We ran r²SCAN on K2HfMoO6 in P4/mmm and found that its density is 5.721 g/cc, its average nearest-neighbour interatomic distance is 2.126 Å, its unit-cell parameter a is 4.018 Å, its cell length c is 8.064 Å and its average distance from the Hf site to its 6 nearest neighbors is 2.065 Å.
In the lab, unstrained FeAl (Pm-3m) shows a volume of 12.32 Å³/atom (diffraction). We ran DFT-LDA on CsCl-type FeAl (biaxially strained by +0.8% in the (001) plane) and found that its average volume per atom is 11.2 Å³/atom.
When PbZn5S6 in P3m1, trigonal is calculated with GGA-PBE (remark: doubtful: it includes the strain energy of another functional's geometry), the heat of formation is -0.71 eV atom⁻¹.
When PbSi3C4 in Pmm2 is calculated with PBE+D3(BJ) (remark: without LO-TO splitting), the highest phonon wavenumber at q = 0 (without LO–TO splitting) is 851 cm^-1.
When a nanosheet of ZrVSe2Te2 is calculated with GGA-PBEsol, the spin polarization P close to the Fermi level is 62.06 % and the highest spin moment of any atom is 1.293 μ_B.
When HfTiSiGe in Pm is calculated with WC, the electronic density of states near the Fermi level (within about 0.4 eV) is 0.522 states/eV per atom.
When PdSe2 (Pbca) at ambient pressure is measured, the band gap is 0.4 eV (thermal gap). When pyrite-type PdSe2 (under 3 GPa) is calculated with HSE, the calculated band gap is 0.00 eV.
We ran CHGNet 0.3.0 (machine-learned potential) on Ga8P3As5 in P2, monoclinic (-2.25% uniaxial strain parallel to [100]) and found that its average volume per atom is 22.4 Å³/atom.